compound  space group  system  method  volume [Å³/atom]  expt.
MnCu5Sb  P4/mmm  -  LDA  13.6  -
SrGeSe₂  Pmc2₁  -  PET-OMat-S (machine-learned potential)  27.0  -
GeSiO₄  P4̄2₁m  -0.8% biaxial strain in the (001) plane  PBEsol  8.6  -
PdNb₅TiTa  Immm  +1.2% uniaxial strain along [100]  PET-MAD-S 1.6 (machine-learned potential)  17.5  -
NbAlPb₂O₆  Fm3̄m  -1.2% uniaxial strain along [110]  r2SCAN  12.0  -
Sc4C3  I-43d  +1% biaxial strain in the (001) plane  PET-OMat-S+D3(BJ) (machine-learned potential)  13.1  -
SmSeF  R3̄m  -  PBEsol  22.1  -
AgW  Pm3̄m  at 12 GPa  PBEsol  15.3  -
lithium tetraselenophosphate  I4̄2m  -  HSE06  22.9  -
TiN  P-6m2  -  MS2  9.8  TiN (Fm-3m): volume = 9.49 Å³/atom (diffraction)
Ni2CoCuIn2  P3m1  -1.5% biaxial strain in the (0001) plane  SevenNet-l3i5 (machine-learned potential)  13.8  -
Zn₂Hg₂MgTe₅  R3m  R3m order with 36% unlike pairs  r2SCAN  32.3  -
C4H5N3O5  P-1  -0.75% biaxial strain in the (001) plane  rVV10  9.4  unstrained C4H5N3O5 (P-1): volume = 9.84 Å³/atom (170 K, diffraction)
SnNi₂La₂SiP₂  P4mm  -  r2SCAN  20.9  -
CuCo₄Ti  F4̄3m  -  rev-vdW-DF2  11.7  -
BiSr₄Br₅  C2/m  -  mBEEF  39.9  -
Hg₂Cd₄SeSTe₄  C222  +0.5% biaxial strain in the (001) plane  Stillinger-Weber (force field)  31.3  -
CoNb₄Zr  P4/mmm  -  SevenNet-l3i5 (machine-learned potential)  17.7  -
TaTiVGe₃  Imm2  at 5 GPa  r2SCAN  16.4  -
Y3TaS7  Cmcm  -  MACE-MPA-0 (machine-learned potential)  23.1  -
NbTaS₂Te₂  P3m1  -  r²SCAN+D3(BJ)  23.1  -
Pt₅Sc  P6/mmm  -  PET-OMat-S (machine-learned potential)  17.9  -
epsilon-Ti2N  P42/mnm  -  PBEsol  12.0  volume = 12.37 Å³/atom (diffraction)
Sn₄VS₈Se₂  P3m1  -  rev-vdW-DF2  22.5  -
Ge2BiIn3Te8  Pm  -  rev-vdW-DF2  30.6  -
calcium metaniobate  P4/mmm  -  SevenNet-l3i5 (machine-learned potential)  14.0  CaNb2O6 (Pbcn): volume = 12.41 Å³/atom (diffraction)
HgMg4O5  I4/mmm  -  MACE-MPA-0 (machine-learned potential)  11.1  -
CuLuBaTe₃  Cmcm  -  r2SCAN  30.8  -
GaYCO  P6₃mc  -  SevenNet-l3i5 (machine-learned potential)  13.9  -
Zr2MnIr2CuAl2  Fmm2  -  PET-OMat-S (machine-learned potential)  15.4  -
MgGeSe₂  P4/mmm  -  SCAN+rVV10  21.1  -
Ag₂AsOF₅  Imm2  +2% biaxial strain in the (001) plane  HSE06  18.3  -